{"compound": "Hf₃N₄ (trihafnium tetranitride)", "space_group": "C2/m", "system": "(001) facet, 10.8 Å film", "method": "HSEsol", "calculated smallest direct gap [eV]": 2.954, "observed": "bulk Hf3N4 (cubic Th3P4 type, I-43d): band gap = 1.8 eV (nearly direct; spectroscopy combined with theory, soft X-ray spectroscopy)"}
{"compound": "AlOCl (aluminum oxide chloride)", "space_group": "Pca2₁", "system": "2D sheet, 2 layers", "method": "rMS-RPBEl", "calculated smallest direct gap [eV]": 4.974}
{"compound": "Hf₂S₃Se", "space_group": "Pm", "method": "DFT (LDA)", "calculated smallest direct gap [eV]": 0.874}
{"compound": "AgInSeTe", "space_group": "Cc", "method": "DFT-HSE06", "calculated smallest direct gap [eV]": 0.972}
{"compound": "delafossite YCuO₂", "space_group": "R3̄m", "method": "DFT-HSE06", "calculated smallest direct gap [eV]": 4.032}
{"compound": "K₄BeP₂", "space_group": "R3̄m", "system": "(112̄0) facet, 5.5 Å film", "method": "HSEsol", "calculated smallest direct gap [eV]": 1.009}
{"compound": "CaNiO₃", "space_group": "R3̄c", "system": "(112̄0) facet, 5.3 Å film", "method": "DFT-HSE06", "calculated smallest direct gap [eV]": 1.292}
{"compound": "InGaS₃", "space_group": "Cmc2₁", "method": "HLE17", "calculated smallest direct gap [eV]": 2.327, "observed": "InGaS3 (P61): band gap = 2.73 eV (imaging spectroscopic ellipsometry)"}
{"compound": "SnS (stannous sulfide)", "space_group": "I4/m", "system": "(100) facet, 16.6 Å film", "method": "HISS", "calculated smallest direct gap [eV]": 2.345, "observed": "bulk SnS (orthorhombic alpha, Pnma): smallest direct gap = 1.5 eV"}
{"compound": "CaZnAsCl", "space_group": "R-3m", "method": "optB86b-vdW", "calculated smallest direct gap [eV]": 0.850}
{"compound": "CsKSiH6", "space_group": "F-43m", "system": "(110) surface, 5.7 Å film", "method": "HISS+SOC", "calculated smallest direct gap [eV]": 3.683}
{"compound": "Ag₂SnS₂Te", "space_group": "Cmc2₁", "system": "(100) facet, 12.3 Å film", "method": "HISS", "calculated smallest direct gap [eV]": 2.395}
{"compound": "SiS (silicon(II) sulfide)", "space_group": "Cmc2₁", "system": "2D sheet, 2 layers", "method": "rVV10", "calculated smallest direct gap [eV]": 0.258}
{"compound": "Mg5CdS6", "space_group": "C2/m", "system": "(010) surface, 11.1 Å film", "method": "HSE12", "calculated smallest direct gap [eV]": 2.787}
{"compound": "InGaS₂Se", "space_group": "Cm", "system": "(010) facet, 5.7 Å film", "method": "DFT-PBEsol", "calculated smallest direct gap [eV]": 1.765}
{"compound": "Na₄LiI₅", "space_group": "Immm", "system": "(010) facet, 12.7 Å film", "method": "WC", "calculated smallest direct gap [eV]": 3.964}